{"formula": "WMo3Te8", "sg": "Pmm2", "case": "-0.8% (010) biaxial strain", "xc": "rev-vdW-DF2", "longest distance from Te to its first shell of neighbours [Å]": 2.732, "strain normal to the (010) plane [%]": 0.403}
{"formula": "ZrO2", "sg": "Pca21", "case": "-3.6% biaxial strain in the (100) plane", "xc": "PET-OMat-S (machine-learned potential)", "volume [Å³ per atom]": 11, "expt.": "unstrained ZrO2 (Pca21): volume 11.28 Å³/atom (diffraction)"}
{"formula": "PbHfH6", "sg": "C2/m", "case": "in the CaHfH6 lattice", "xc": "RPBE", "density of states within about 0.2 eV of the Fermi level [states/eV per atom]": 0.080}
{"formula": "Cd3ZnSe4", "sg": "P3m1", "case": "-0.75% biaxial strain in the (0001) plane", "xc": "MACE-MPA-0 (machine-learned potential)", "volume [Å³ per atom]": 28}
{"formula": "HfPtSi", "sg": "F-43m", "case": "+1% uniaxial strain along [001]", "xc": "GGA-PBE", "volume [Å³ per atom]": 19, "expt.": "unstrained HfPtSi (Pnma): volume 15.91 Å³/atom (diffraction)"}
{"formula": "Ag3SBr", "sg": "R3", "case": "on the lattice of Ag3SI", "xc": "HSE06@PBE", "theoretical smallest direct gap [eV]": 1.880}
{"formula": "Hf2Au", "sg": "I4/mmm", "case": "-1.5% biaxial strain in the (001) plane", "xc": "GGA-PBEsol", "strain normal to the (001) plane [%]": 1.971}
{"formula": "BaNi2Al2O7", "sg": "P-1", "xc": "PBE+U", "largest spin moment on one atom [μB]": 2.070}
{"formula": "SnHg3Hf4O12", "sg": "Im-3", "xc": "GGA-PBEsol", "volume [Å³ per atom]": 13}
{"formula": "TaWMoRu", "sg": "F-43m", "case": "+2% biaxial strain in the (001) plane", "xc": "GGA-PBEsol", "theoretical band gap [eV]": 0.0}
{"formula": "Cr3GaO", "sg": "Pm-3m", "xc": "vdW-DF-cx", "remark": "without LO-TO splitting", "highest zone-center phonon frequency [cm⁻¹]": 500}
{"formula": "WMoO4", "sg": "P-6m2", "xc": "GGA-PBE", "hole mass (harmonic mean over directions) [m_e]": 0.511}